{"compound": "CaMgS2", "space_group": "P4/mmm", "method": "HSE06", "lattice constant a [Å]": 3.873, "lattice constant c [Å]": 5.475, "density [g/cm³]": 2.598, "mean distance to the nearest neighbour [Å]": 2.737, "shortest distance from S to its first shell of neighbours [Å]": 2.737, "longest distance from S to its first shell of neighbours [Å]": 2.739}
{"compound": "TiTa2C3", "space_group": "C2/m", "method": "r2SCAN+SOC", "density of states within about 0.4 eV of the Fermi level [states/eV per atom]": 0.291}
{"compound": "Pt2AgS3", "space_group": "P-3m1", "method": "r2SCAN", "volume [Å³/atom]": 18.7}
{"compound": "Ni2Se", "space_group": "Cmcm", "method": "LDA", "remark": "without LO-TO splitting", "top optical phonon [cm-1]": 314}
{"compound": "Ta2V2WFe", "space_group": "P4mm", "method": "r2SCAN", "remark": "doubtful", "density of states within about 0.2 eV of the Fermi level [states/eV per atom]": 0.678, "largest spin moment on one atom [μB]": 2.046}
{"compound": "CaTiIr2Ge", "space_group": "I-4m2", "method": "LDA", "density of states within about 0.2 eV of the Fermi level [states/eV per atom]": 0.676}
{"compound": "Ba3FeBi2O9", "space_group": "P-3m1", "system": "sheared by +2.25% between the [11-20] and [1-100] axes", "method": "HISS", "net moment [μB/atom]": 0.31}
{"compound": "MgHg2Zn3Te6", "space_group": "P3m1", "system": "-2.4% uniaxial deformation along [0001]", "method": "BLYP+U", "remark": "doubtful: the gap is so narrow that the bands may be crossed or inverted", "computed smallest direct gap [eV]": 0.090}
{"compound": "hexagonal CdSe", "method": "r2SCAN", "lattice constant a [Å]": 4.347, "lattice constant c [Å]": 7.090, "density [g/cm³]": 5.479, "mean distance to the nearest neighbour [Å]": 2.659, "mean distance from Se to its 4 nearest neighbours [Å]": 2.661, "expt.": "a = 6.05 Å, density 5.74 g/cm³ (300 K)"}
{"compound": "Lu4Cu4O4SSe3", "space_group": "P4mm", "method": "PBEsol", "energy of formation [eV/atom]": -1.97}
{"compound": "CaFe2Si2", "space_group": "I4/mmm", "system": "-2% uniaxial deformation along [100]", "method": "PBEsol+SOC", "computed band gap [eV]": 0.00}
{"compound": "Ir3PtSn8", "space_group": "Pm-3m", "method": "r2SCAN+SOC", "volume [Å³/atom]": 21.6}
{"compound": "HgBe7S5Se3", "space_group": "P3m1", "method": "PBEsol", "remark": "without LO-TO splitting", "top optical phonon [cm-1]": 637}
{"compound": "HgZn3SeTe3", "space_group": "Amm2", "method": "Stillinger-Weber (force field)", "shear modulus (Hill average) [GPa]": 23.75, "Young's modulus (Hill average) [GPa]": 63.33, "Poisson's ratio (Hill average)": 0.334, "longitudinal speed of sound in a polycrystal [km/s]": 3.869, "transverse speed of sound in a polycrystal [km/s]": 1.934, "elastic Debye temperature [K]": 212.5}
{"compound": "W3Ag", "space_group": "Pm-3m", "method": "r2SCAN", "lattice constant a [Å]": 3.990, "density [g/cm³]": 17.23, "mean distance to the nearest neighbour [Å]": 2.822}
{"compound": "Sr2PdGa3", "space_group": "P-6m2", "method": "PBEsol", "resistivity from phonons at 300 K (in the basal plane) [μΩ cm]": 25.89, "resistivity from phonons at 300 K (along c) [μΩ cm]": 45.45, "electron-phonon coupling constant λ": 0.550, "electrons' mean free path at 300 K [nm]": 4.703}
{"compound": "Ga3Sb2N", "space_group": "Cmc21", "method": "HSE06", "computed band gap [eV]": 0.61}
{"compound": "Ga3AlPAs3", "space_group": "Pmm2", "system": "-3% (001) biaxial strain", "method": "PET-OMAD-S (machine-learned potential)", "energy relative to the unstrained cell [meV/atom]": 13.62, "mean in-plane stress, positive in tension [GPa]": -3.422}
{"compound": "VPbO2", "space_group": "R-3m", "method": "r2SCAN", "net moment [μB/atom]": 0.48}
{"compound": "hexagonal CoNiP", "space_group": "P-62m", "method": "SCAN+rVV10", "volume [Å³/atom]": 10.4}
{"compound": "GaAl2As2Sb", "space_group": "Imm2", "system": "+2.4% (010) biaxial strain", "method": "PBEsol+D3(BJ)", "energy relative to the unstrained cell [meV/atom]": 12.08, "mean in-plane stress, positive in tension [GPa]": 3.219}
{"compound": "Rb2TeCl2Br4", "space_group": "I4/m", "method": "r2SCAN", "remark": "without LO-TO splitting", "top optical phonon [cm-1]": 260}
{"compound": "Ta2Ti2Ru", "space_group": "I4/mmm", "method": "MACE-MPA-0 (machine-learned potential)", "shear modulus (Hill average) [GPa]": 56.93, "Young's modulus (Hill average) [GPa]": 151.2, "elastic constant C11 [GPa]": 258.4, "elastic constant C12 [GPa]": 145.4, "elastic constant C13 [GPa]": 108.9, "elastic constant C33 [GPa]": 150.5}
{"compound": "Ga4PAsSb2", "space_group": "Amm2", "method": "LDA", "energy of formation [eV/atom]": -0.19}
{"compound": "Rb2K3LiO2Te", "space_group": "Pmm2", "method": "HSE06", "computed smallest direct gap [eV]": 2.087}
{"compound": "Ag2CuGaF6", "space_group": "C2/m", "method": "r2SCAN", "remark": "doubtful: two programs disagree under PBEsol", "mean distance to the nearest neighbour [Å]": 1.940, "mean distance from the Cu site to its 2 nearest neighbours [Å]": 1.820}
{"compound": "GeTiO4", "space_group": "P2/c", "system": "with the lattice vectors of GeSiO4", "method": "GLLB-SC", "computed band gap [eV]": 4.83}
{"compound": "YAu2Si2", "space_group": "I4/mmm", "system": "with the lattice vectors of YCu2Si2", "method": "r2SCAN+rVV10", "computed band gap [eV]": 0.00}
{"compound": "roquesite (CuInS2)", "method": "LDA", "volume [Å³/atom]": 20.3, "expt.": "volume 21.20 Å³/atom (diffraction)"}
{"compound": "KRhO2", "space_group": "P-3m1", "method": "HSE06", "volume [Å³/atom]": 12.7}
{"compound": "TiNbGaC", "space_group": "P-6m2", "method": "PET-OMat-S (machine-learned potential)", "volume [Å³/atom]": 14.3}
{"compound": "Mg2Pb2SSe3", "space_group": "P3m1", "method": "PBEsol", "energy of formation [eV/atom]": -0.74}